At the r2SCAN meta-GGA level, monoclinic CdLi2SiSe2STe (Cm) (biaxially strained by +2.4% in the (001) plane, cell otherwise fixed) (remark: without LO-TO splitting) shows a highest optical phonon frequency at Γ of 474 1/cm.

According to PET-OMat-S (machine-learned potential), tetragonal Co3CdO4 (P-4m2) (remark: not the ground state; without LO-TO splitting) has a highest optical phonon frequency at Γ of 497 1/cm.

At the r2SCAN meta-GGA level, orthorhombic MnFe3B2 (Fmm2) (remark: without LO-TO splitting) shows a highest optical phonon frequency at Γ of 576 1/cm.

According to r2SCAN meta-GGA, tetragonal Bi2AsN (P4/mmm) (in the unit cell of Y2AsN) (remark: without LO-TO splitting) has a highest optical phonon frequency at Γ of 176 1/cm.

At the PET-OMat-S (machine-learned potential) level, cubic BAs (F-43m) (+1.6% uniaxial strain along [110], other dimensions held) (remark: without LO-TO splitting) shows a highest optical phonon frequency at Γ of 683 1/cm. Measurements on unstrained BAs (zinc blende, F-43m) find a highest zone-centre phonon of 698 cm⁻¹ (single crystal, 294 K, Raman spectroscopy).

At the HSE06 hybrid DFT level, orthorhombic SnAlMn (Pnma) (remark: without LO-TO splitting) shows a highest optical phonon frequency at Γ of 393 1/cm.

According to r2SCAN meta-GGA, InGa2Al2P5 (Imm2) (remark: without LO-TO splitting) has a highest optical phonon frequency at Γ of 450 1/cm.

At the DFT-LDA level, tetragonal BaCsBr3 (I4/mcm) (remark: without LO-TO splitting) shows a highest optical phonon frequency at Γ of 159 1/cm.